Calculated properties

orthorhombic Hf$_4$BN$_2$ (Cmcm, No. 63) | GGA-PBEsol | net magnetic moment μ: 0.00 μB/atom
orthorhombic SrAu$_2$ (Imma, No. 74) | LDA | volume: 22.9 Å3/atom; vs measured: volume = 24.15 Å³/atom (diffraction)